Calculated properties

## perovskite-type BaTiO$_{3}$ with 2 Ba replaced by K and 1 O removed, per 8 formula units, lowest-energy configuration found, zero stress, space group Cm, pseudocubic axes with a ≤ b ≤ c
DFT (LDA) results
remark: not checked against measurements
lattice constant a: 3.916 angstrom
cell length b: 3.916 angstrom
c-axis lattice constant: 3.980 angstrom
V per formula unit: 61.03 Å^3
avg. ∠M–X–M (X = anion linking MX₆ octahedra): 171.3 deg
largest absolute difference between a cell angle and 90°: 0.1 deg

## anatase TiO2 with 2 Y for Ti and 1 Mo for Ti in 16 formula units, lowest arrangement found, stress-free, space group P1, the ideal anatase cell's axes a ≤ b
r²SCAN+rVV10 results
remark: not checked against measurements
lattice constant a: 3.781 angstrom
cell length b: 3.837 angstrom
c-axis lattice constant: 10.020 angstrom
V per formula unit: 36.35 Å^3
largest absolute difference between a cell angle and 90°: 0.2 deg

## cubic zinc-blende GaN with 16.7% of the cations substituted by Sr and 16.7% by Sn, stress-free, Ga$_{32}$Sr$_{8}$Sn$_{8}$N$_{48}$ SQS supercell, one configuration
r²SCAN+rVV10 results
remark: not checked against measurements
a: 4.728 angstrom

## rock salt Al0.75Sc0.25N with Ca on 8.33% of the cation sites and Hf on 8.33% of the cation sites, stress-free, one quasi-random Al28Sc12Hf4Ca4N48 cell
DFT (r2SCAN) results
remark: not checked against measurements
a: 4.307 angstrom

## cubic zinc-blende AlN with 12.5% of the cations substituted by Sr and 12.5% by Si, stress-free, Al$_{36}$Sr$_{6}$Si$_{6}$N$_{48}$ SQS supercell, one configuration
r²SCAN+rVV10 results
remark: not checked against measurements
a: 4.476 angstrom

## layered hexagonal (held flat) BeO with Zn on 4.17% of the cation sites, stress-free, one quasi-random Be46Zn2O48 cell
DFT (r2SCAN) results
remark: not checked against measurements
a: 2.707 angstrom
c-axis lattice parameter: 5.379 angstrom

## polar orthorhombic (Pca21) HfO$_{2}$ with Ba on 6.25% of the cation sites and compensating vacancies on 3.12% of the O sites, (001) film, ε$_{xx}$ = ε$_{yy}$ = -2%, single SQS cell (Hf$_{30}$Ba$_{2}$O$_{62}$)
DFT (r2SCAN) results
remark: not checked against measurements
a: 5.189 angstrom
b-axis length: 4.929 angstrom
c-axis lattice parameter: 5.186 angstrom

## (Ta + Li)-doped rutile TiO$_{2}$ (16-f.u. cell, Ti sites substituted with 3 Ta and 1 Li), stress-free Cm structure, most stable atomic arrangement found, ideal rutile cell setting (a ≤ b)
DFT (LDA) results
remark: not checked against measurements; the rutile cell can't hold a distortion that may lower it
lattice constant a: 4.594 angstrom
cell length b: 4.594 angstrom
c-axis lattice constant: 2.940 angstrom
V per formula unit: 31.02 Å^3

## layered hexagonal (held flat) AlN with Ca on 16.7% of the cation sites and Hf on 16.7% of the cation sites, clamped to the wurtzite phase's (0001) plane at +3% biaxial strain, one quasi-random Al32Ca8Hf8N48 cell
DFT (PBEsol) results
remark: not checked against measurements
a: 3.402 angstrom
c-axis lattice parameter: 4.476 angstrom

## layered hexagonal (held flat) ZnO with Ca on 25% of the cation sites, clamped to the wurtzite phase's (0001) plane at -3% biaxial strain, one quasi-random Zn36Ca12O48 cell
DFT (LDA) results
remark: not checked against measurements
a: 3.224 angstrom
c-axis lattice parameter: 5.505 angstrom

## layered hexagonal (held flat) GaN with Li on 4.17% of the cation sites and Ti on 8.33% of the cation sites, stress-free, one quasi-random Ga42Ti4Li2N48 cell
DFT (PBEsol) results
remark: not checked against measurements
a: 3.326 angstrom
c-axis lattice parameter: 4.644 angstrom

## zinc blende Zn$_{0.67}$Mg$_{0.33}$O doped with 4.17% Ca on the cation sites, stress-free, Zn$_{30}$Mg$_{16}$Ca$_{2}$O$_{48}$ SQS supercell, one configuration
DFT (PBEsol) results
remark: not checked against measurements
a: 4.577 angstrom

## layered hexagonal ZnO alloyed with Cd (8.33% of the cation sublattice), flat layers imposed, ε$_{xx}$ = ε$_{yy}$ = +2% referred to the wurtzite phase's (0001) plane, one SQS realization, Zn$_{44}$Cd$_{4}$O$_{48}$
DFT (PBEsol) results
remark: not checked against measurements
a: 3.325 angstrom
c-axis lattice parameter: 4.766 angstrom

## Li/Si co-doped rocksalt GaN with 12.5% Li and 25% Si on the cation sites, stress-free, Ga$_{30}$Si$_{12}$Li$_{6}$N$_{48}$ SQS supercell, one configuration
r²SCAN+rVV10 results
remark: not checked against measurements
a: 4.151 angstrom

## column-ordered wurtzite AlN with dopants occupying complete c-axis columns (Mg on 25% and Hf on 25% of all cation sites), no external stress, supercell composition Al$_{24}$Mg$_{12}$Hf$_{12}$N$_{48}$
r²SCAN+rVV10 results
remark: not checked against measurements
a: 3.323 angstrom
c-axis lattice parameter: 4.953 angstrom

## polar orthorhombic (Pca21) ZrO$_{2}$ with Ga on 12.5% of the cation sites and compensating vacancies on 3.12% of the O sites, (111) film, ε$_{xx}$ = ε$_{yy}$ = 0%, single SQS cell (Zr$_{28}$Ga$_{4}$O$_{62}$)
DFT (PBEsol) results
remark: not checked against measurements; the polar phase is strongly distorted
a: 5.249 angstrom
b-axis length: 5.020 angstrom
c-axis lattice parameter: 5.088 angstrom

## Be-Ti co-doped h-BN-like GaN (12.5% Be, 12.5% Ti of cation sites), constrained to be planar, stress-free, Ga$_{36}$Be$_{6}$Ti$_{6}$N$_{48}$ SQS supercell, one configuration
DFT (LDA) results
remark: not checked against measurements
a: 3.241 angstrom
c-axis lattice parameter: 4.622 angstrom

## cubic zinc-blende GaN with 8.33% of the cations substituted by Ca and 8.33% by Sn, stress-free, Ga$_{40}$Ca$_{4}$Sn$_{4}$N$_{48}$ SQS supercell, one configuration
r²SCAN+rVV10 results
remark: not checked against measurements
a: 4.585 angstrom

## wurtzite ZnO with Na on 8.33% of the cation sites and compensating vacancies on 4.17% of the O sites, stress-free, one quasi-random Zn44Na4O46 cell
DFT (r2SCAN) results
remark: not checked against measurements
a: 3.268 angstrom
c-axis lattice parameter: 5.254 angstrom

## polar orthorhombic (Pca21) Hf$_{0.5}$Zr$_{0.5}$O$_{2}$ with Ge on 6.25% of the cation sites and Ce on 6.25% of the cation sites, stress-free, Hf$_{14}$Zr$_{14}$Ge$_{2}$Ce$_{2}$O$_{64}$ SQS supercell, one configuration
hybrid DFT (HSE06) results
remark: not checked against measurements
a: 5.310 angstrom
b-axis length: 5.057 angstrom
c-axis lattice parameter: 5.079 angstrom

## Ruddlesden-Popper Sr5Ti4O13 with 2 La for Sr and 2 Sc for Ti in 2 formula units, lowest arrangement found, stress-free, space group P-1, the ideal Ruddlesden-Popper cell's axes a ≤ b
DFT (LDA) results
remark: not checked against measurements
lattice constant a: 3.869 angstrom
cell length b: 3.876 angstrom
c-axis lattice constant: 35.897 angstrom
V per formula unit: 269.20 Å^3
avg. ∠M–X–M (X = anion linking MX₆ octahedra): 166.3 deg
largest absolute difference between a cell angle and 90°: 0.2 deg

## rutile TiO2 with 4 P for Ti and 1 Ti vacancy in 16 formula units, lowest arrangement found, stress-free, space group P1, the ideal rutile cell's axes a ≤ b
DFT (PBEsol) results
remark: not checked against measurements; the rutile cell can't hold a distortion that may lower it
lattice constant a: 4.734 angstrom
cell length b: 4.968 angstrom
c-axis lattice constant: 2.882 angstrom
V per formula unit: 33.62 Å^3
largest absolute difference between a cell angle and 90°: 6.8 deg

## zinc blende AlN doped with 8.33% Fe on the cation sites, stress-free, Al$_{44}$Fe$_{4}$N$_{48}$ SQS supercell, one configuration
r²SCAN+rVV10 results
remark: not checked against measurements
a: 4.379 angstrom

## layered hexagonal ZnO alloyed with Cd (25% of the cation sublattice), flat layers imposed, ε$_{xx}$ = ε$_{yy}$ = +2% referred to the wurtzite phase's (0001) plane, one SQS realization, Zn$_{36}$Cd$_{12}$O$_{48}$
DFT (r2SCAN) results
remark: not checked against measurements
a: 3.397 angstrom
c-axis lattice parameter: 4.825 angstrom

## orthorhombic Sc$_{3}$OsC$_{4}$ (Immm)
RPBE results
remark: the lattice has imaginary phonons at 295 K in one or more functionals
lattice constant a: 3.3875 angstrom
b-axis length: 4.4988 angstrom
c-axis lattice parameter: 12.4575 angstrom
observed: a = 3.327, b = 4.479, c = 12.357 Å (293 K, X-ray diffraction, on the paper's own axes)

## (Al + Mo)-doped rutile TiO$_{2}$ (8-f.u. cell, Ti sites substituted with 2 Al and 1 Mo), most stable of the configurations tested, unstressed C2 structure, axes as in ideal rutile with a ≤ b
DFT (PBEsol) results
remark: not checked against measurements; functionals give different space groups
lattice constant a: 4.559 angstrom
cell length b: 4.559 angstrom
c-axis lattice constant: 2.927 angstrom
V per formula unit: 30.41 Å^3
largest absolute difference between a cell angle and 90°: 1.5 deg